Computed values

HAlO₂ [Cmc2₁, No. 36], +1.6% (010) biaxial strain; mBJ (remark: doubtful); directional harmonic mean hole mass ⟨1/m_h*⟩⁻¹: 1.429 mₑ
Ge2SSe [Pmn21]; HSE06@PBE; theoretical smallest direct gap: 1.723 eV; vs experimental value: Ge2SSe (alloy, Pnma): smallest direct gap 1.38 eV (polarised absorption and photoreflectance)
TiN [P6₃/mmc, No. 194], uniaxially strained by +2% along [112̄0]; DFT (PBE); electronic density of states near the Fermi level (within about 0.2 eV): 0.542 states/eV per atom
Cs₂ZrCl₃I₃ [R3m, No. 160]; HSE06@PBE; theoretical smallest direct gap: 3.337 eV